At the revPBE+D3 level, SnGaKSe4 in I222, No. 23 shows an enthalpy of formation of -0.7 eV per atom.
At the HSEsol level, mixed-valence perovskite AuCsI3 shows a calculated VBM–CBM gap of 1.1 eV. In the lab, AuCsI3 (I4/mmm) shows a band gap of 1.31 eV (mixed-valence double perovskite, direct).
According to r2SCANh, cubic SrF2 has a calculated direct band gap of 8.74 eV.
At the HSEsol level, cotunnite (PbCl2) in Pnma, No. 62 shows a unit-cell parameter a of 7.571 Å, a b of 4.493 Å and a lattice parameter c of 9.091 Å. When PbCl2 (Pnma) is measured, a = 7.605 Å (compiled crystal data, on the paper's own axes).
According to r2SCANh, Nb3Se5Cl7 in P21/m (on the r2SCAN+rVV10 structure) has a calculated direct band gap of 1.97 eV. In experiments on it, the band gap is 1.49 eV (monoclinic, 300 K).
According to r²SCAN, rock-salt NiO (remark: with HSE06's ε∞) has a highest zone-center phonon frequency with LO-TO splitting of 598 cm^-1 and a long-wavelength LO phonon frequency ωLO of 598 cm^-1. In the lab, NiO (Fm-3m) shows a zone-centre LO phonon of 580 cm⁻¹.
According to BLYP, CaC2-type BaC2 has a unit-cell parameter a of 4.476 Å and a lattice parameter c of 7.291 Å. Measurements on it find a = 4.4, c = 7.04 Å (CaC2 type).
According to DFT-LDA, Sn5Ba in P6/mmm, No. 191 has a longitudinal velocity of sound of 3.16 km s⁻¹, a vT of 1.64 km s⁻¹ and a TD of 178 K. When it is measured, the Debye temperature is 182 K (roughly, from the low-temperature heat capacity, on a single crystal).
At the PBE+U level, trirutile-type Ta2NiO6 shows a longitudinal velocity of sound of 6.06 km s⁻¹, a vT of 3.25 km s⁻¹ and a TD of 465 K.
According to r2SCAN, corrected for spin-orbit coupling, Heusler SnTiRu2 in Fm-3m, No. 225 has an enthalpy of formation of -0.6 eV per atom.
At the GGA-PBE level, calcite-type ZnCO3 shows an enthalpy of formation of -1.4 eV per atom. In the lab, it shows a formation enthalpy of -194.2 kcal/mol (298 K).
At the r²SCAN level, TlAsSe2 in P2_1/c, No. 14 shows an enthalpy of formation of -0.3 eV per atom.
According to OFR2, cubic SiAs2 has an enthalpy of formation of 0.0 eV per atom. In experiments on SiAs2 (Pbam), the formation enthalpy is -11.1 kJ/mol (298 K, direct synthesis drop calorimetry).
According to DFT-LDA, K3Ta2AsS11 in Cc has an enthalpy of formation of -0.9 eV per atom.
At the HSE06+D3 level, BaMgF4 in Cmc21 shows an elastic constant C33 of 103 GPa, an elastic constant C44 of 24.2 GPa and an elastic constant C66 of 33.5 GPa.
At the B3LYP level, pyrochlore Zr2Nd2O7 (remark: without LO-TO splitting) shows a highest phonon wavenumber at q = 0 (without LO–TO splitting) of 747 cm^-1.
At the HSEsol level, KInS2 in C2/c shows a calculated direct band gap of 3.21 eV.
At the r2SCAN+U level, marokite (Mn2CaO4) shows a longitudinal velocity of sound of 7.08 km s⁻¹, a vT of 4.13 km s⁻¹ and a TD of 611 K.
According to RPBE, tetragonal MoBaO4 has a rigidity modulus μ of the isotropic aggregate of 19.0 GPa, an isotropic Young's modulus of 50.1 GPa, a polycrystalline Poisson's ratio ν of 0.317, an elastic constant C11 of 75.0 GPa, an elastic constant C12 of 35.7 GPa and an elastic constant C13 of 32.1 GPa.
According to AM05, OsCa3LiO6 in R-3c, No. 167 has a longitudinal velocity of sound of 5.95 km s⁻¹, a vT of 3.36 km s⁻¹ and a TD of 486 K.
At the RPBE level, double perovskite TaYSr2O6 shows an enthalpy of formation of -3.0 eV per atom.
At the r2SCANh level, Sn3HgCs2S8 in P2_12_12_1, No. 19 shows a calculated VBM–CBM gap of 2.8 eV. In experiments on it, the band gap is 2.72 eV (orthorhombic).
According to BLYP, Cs2Sb in Pnma has an atomic volume of 56 Å^3/atom. As measured, Cs2Sb (Pnma) has a volume of 46.27 Å³/atom (diffraction).
At the r2SCAN+rVV10 level, perovskite ScPrO3 shows an εs of 23. When ScPrO3 (Pnma) is measured, the static permittivity is 29 (film, along b, microwave microscopy).
According to r2SCANh, MnPS3 in C2/m, No. 12 (remark: in its own antiferromagnetic order) has a magnetic moment per atom of 0.0 Bohr magnetons per atom.
At the r2SCAN+D4 level, Eu9MgB20O41S2 in P63/m shows a local spin moment on Eu of 6.35 Bohr magnetons.
According to revPBE, Ba3Gd2P4S16 in Pbcn has an enthalpy of formation of -1.1 eV per atom.
At the HLE17 level, V2ZnBa2O8 in P2_1/c, No. 14 (on the r2SCAN structure) shows a calculated VBM–CBM gap of 3.6 eV.
According to GGA-PBE, rhombohedral Bi in R-3m has a bulk modulus of 29 GPa. As measured, it has a bulk modulus of 31.5 GPa (300 K).
At the BEEF-vdW level, rock-salt PbSe in Fm-3m, No. 225 (remark: too near zero to be told from an imaginary frequency; without LO-TO splitting) shows a highest phonon wavenumber at q = 0 (without LO–TO splitting) of 15 cm^-1. Measurements on it find a zone-centre TO phonon of 5.5 meV (rock-salt).
According to G0W0@HSE06, GaYBa2Te5 in Cmc2_1, No. 36 (on the r2SCAN+rVV10 structure) has a calculated VBM–CBM gap of 1.6 eV. In experiments on it, the band gap is 1.08 eV (powder, diffuse reflectance).
According to GGA-PBEsol, Al2W3O12 in Pbcn (remark: the highest of several in any direction) has a long-wavelength LO phonon frequency ωLO of 1040 cm^-1.